formula, space group, functional, result, experimental value
TiCa4SiO8, Cmmm, PBEsol, ΔE_f -3.15 eV atom⁻¹, -
HfO2, P42/nmc, r2SCAN+rVV10, atomic volume 10.8 Å³ per atom, HfO2 (P21/c): volume 11.53 Å³/atom (diffraction)
GaRbTe2, Ama2, PET-MAD-S 1.6 (machine-learned potential), min. optical phonon freq. at Γ (imag. as negative) 19.28 cm-1, -
Cd4MgS3Se2, R3m, r²SCAN, ΔE_f -0.92 eV atom⁻¹, -